{"compound": "CrAgTe₂", "space_group": "R3̄m", "method": "r²SCAN+rVV10", "volume [Å³/atom]": 23.8}
{"compound": "WCu₂O₄", "space_group": "I4₁/amd", "method": "r²SCAN+U", "volume [Å³/atom]": 13.2, "expt.": "WCu2O4 (P1): volume 12.58 Å³/atom (diffraction)"}
{"compound": "BaH₂", "space_group": "Fm3̄m", "method": "r2SCAN", "volume [Å³/atom]": 21.2, "expt.": "BaH2 (Pnma): volume 18.54 Å³/atom (diffraction)"}
{"compound": "Be₂Si₃CN₄", "space_group": "F222", "method": "HSE06", "volume [Å³/atom]": 8.7}
{"compound": "CoZr₄As₆O₂₄", "space_group": "P1̄", "method": "r²SCAN+U", "volume [Å³/atom]": 15.5}
{"compound": "SrAg2GeS4", "space_group": "I-42m", "method": "HSE06+D3", "volume [Å³/atom]": 21.4}
{"compound": "NbZrC₂", "space_group": "P6₃/mmc", "method": "r2SCAN", "volume [Å³/atom]": 12.1}
{"compound": "Al₁₆In₁₅TcSb₃₁Te", "space_group": "Cm", "method": "r²SCAN+rVV10", "volume [Å³/atom]": 31.7}
{"compound": "ordered Mg₀.₅Cd₀.₅S", "space_group": "Pna2₁", "method": "r2SCAN", "volume [Å³/atom]": 23.9}
{"compound": "InLiF₄", "space_group": "Pbcn", "method": "r2SCAN", "volume [Å³/atom]": 11.5, "expt.": "volume 11.54 Å³/atom (diffraction)"}
{"compound": "Al2VO4", "space_group": "P-4m2", "method": "r²SCAN+U", "volume [Å³/atom]": 9.6}
{"compound": "ordered Sn₀.₅Ge₈.₅As", "space_group": "I4̄", "method": "r²SCAN+rVV10", "volume [Å³/atom]": 23.3}
{"compound": "Li4FeNb3O12", "space_group": "R3", "method": "r2SCAN", "volume [Å³/atom]": 10.1}
{"compound": "CsRh10Al8Te2", "space_group": "P4/mmm", "method": "PBEsol", "volume [Å³/atom]": 16.4}
{"compound": "KVN2", "space_group": "C2/c", "method": "r2SCAN", "volume [Å³/atom]": 17.0}
{"compound": "WSc₂C₂Br", "space_group": "P6̄m2", "method": "r2SCAN", "volume [Å³/atom]": 14.0}
{"compound": "GaNi₃Ge₄Si", "space_group": "Imm2", "method": "revTPSS", "volume [Å³/atom]": 14.6}
{"compound": "MoTe₂", "space_group": "P6₃/mmc", "method": "HSE06+D3", "volume [Å³/atom]": 23.6, "expt.": "volume 24.96 Å³/atom (diffraction)"}
{"compound": "Zn₅SbO₇F", "space_group": "Cm", "method": "HSE06", "volume [Å³/atom]": 11.4}
{"compound": "ordered Na₁.₅Li₀.₅O", "space_group": "Ibam", "method": "r2SCAN", "volume [Å³/atom]": 12.4}
{"compound": "Sc4HfSiO4(AsO4)4", "space_group": "I41/a", "method": "r2SCAN", "volume [Å³/atom]": 11.4}
{"compound": "NdLiSi", "space_group": "P4/nmm", "method": "vdW-DF-cx", "volume [Å³/atom]": 21.0}
{"compound": "SnS₂", "space_group": "Imma", "method": "r²SCAN+rVV10", "volume [Å³/atom]": 23.5}
{"compound": "AlTaO4", "space_group": "P2/c", "method": "r2SCAN", "volume [Å³/atom]": 10.0, "expt.": "AlTaO4 (C2/m): volume 11.73 Å³/atom (diffraction)"}
{"compound": "HfPbO₃", "space_group": "P2₁/c", "method": "r2SCAN", "volume [Å³/atom]": 15.2, "expt.": "HfPbO3 (Pbam): volume 13.97 Å³/atom (diffraction)"}
{"compound": "AsTe₂", "space_group": "C2", "method": "r²SCAN+rVV10", "volume [Å³/atom]": 31.7}
{"compound": "Ni10CuZn7TlTe2", "space_group": "I4mm", "method": "r2SCAN", "volume [Å³/atom]": 14.2}
{"compound": "Al₃BC", "space_group": "P6₃mc", "method": "r2SCAN", "volume [Å³/atom]": 12.1}
{"compound": "Bi₃₀Ag₄₅As₂", "space_group": "P1̄", "method": "r²SCAN+rVV10", "volume [Å³/atom]": 24.0}
{"compound": "Ga₆CdMg₁₆PbAg₈S₃₂", "space_group": "P4̄2m", "method": "r²SCANh", "volume [Å³/atom]": 22.5}
{"compound": "Nb₂CaSe₄", "space_group": "Pbcn", "method": "r2SCAN", "volume [Å³/atom]": 22.7}
{"compound": "Ga₄Co", "space_group": "R3̄m", "method": "r2SCAN", "volume [Å³/atom]": 16.6}